DFT results

* L12 Cu3Pd (space group Pm-3m, No. 221): vdW-DF density of states within about 0.2 eV of the Fermi energy 0.355 states/eV per atom, mean Fermi velocity ⟨vF⟩ 7.471 10⁵ m/s
* CoCr5 (space group Cmmm, No. 65): rMS-RPBEl (remark: doubtful) magnetic moment 0.50 μB per atom
* PtBi2 (space group C2/m): SevenNet-l3i5 (machine-learned potential) isotropic shear modulus μ (Hill approximation) 10.14 GPa, Young's modulus E in the Hill approximation 28.30 GPa, Poisson's ratio (Voigt–Reuss–Hill average) 0.395, longitudinal wave velocity of the polycrystalline aggregate 2.142 km s⁻¹, vt (polycrystal) 0.891 km s⁻¹, θD^el 100.6 K; vs measured: PtBi2 (cubic beta phase, Pa-3): Debye temperature 199 K (single crystal, calorimetric, relaxation calorimetry)
* Ga2Cd2O5 (space group R3m, No. 160): MACE-MPA-0 (machine-learned potential) (remark: without LO-TO splitting) highest phonon wavenumber at q = 0 (without LO–TO splitting) 552 1/cm